{"compound": "Cd6SSe2Te3", "space_group": "P3m1", "method": "PBEsol", "remark": "doubtful: the gap is so narrow that the bands may be crossed or inverted", "calculated smallest direct gap [eV]": 0.079}
{"compound": "SrGe₂Br₆", "space_group": "C2/m", "method": "vdW-DF-C09", "calculated smallest direct gap [eV]": 2.601}
{"compound": "β-gallium oxide", "space_group": "C2/m", "system": "(001)-plane biaxial strain: -3%", "lab value": "unstrained Ga2O3 (β, C2/m): smallest direct gap = 4.9 eV (ARPES)", "method": "optB88-vdW", "calculated smallest direct gap [eV]": 2.530}
{"compound": "Rb₂InScS₄", "space_group": "P3̄m1", "method": "HSE06", "calculated smallest direct gap [eV]": 3.212}
{"compound": "Li₄SnSiS₆", "space_group": "Cm", "method": "evGW0@r2SCAN", "calculated smallest direct gap [eV]": 4.747}
{"compound": "Sn₂TiS₃Se₃", "space_group": "P3m1", "system": "at a pressure of 1 GPa", "method": "r2SCAN+rVV10", "calculated smallest direct gap [eV]": 0.538}
{"compound": "B4PAsSb2", "space_group": "I-42m", "system": "+3% biaxial strain in the (001) plane", "method": "HSE12", "calculated smallest direct gap [eV]": 1.339}
{"compound": "Ti₃S₄Se₂", "space_group": "P3m1", "system": "fixed Hf₃S₄Se₂ cell", "method": "HSE06+D3(BJ)", "calculated smallest direct gap [eV]": 0.711}
{"compound": "Cu₂Ga₂Se₃S", "space_group": "C2", "lab value": "CuGaS0.5Se1.5 (alloy, I-42d): band gap = 1.87 eV (experimental value quoted from Samanta)", "method": "HISS", "calculated smallest direct gap [eV]": 2.183}
{"compound": "tetragonal silicon disulfide", "space_group": "I4̄2d", "system": "[001] axis strained uniaxially by -1.5%", "method": "HSE06", "calculated smallest direct gap [eV]": 4.310}
{"compound": "lithium hexafluorostannate", "space_group": "P3̄1m", "method": "HSE06", "calculated smallest direct gap [eV]": 7.839}
{"compound": "Ba₄H₄At₃Cl", "space_group": "I4mm", "method": "r2SCAN+SOC", "calculated smallest direct gap [eV]": 2.965}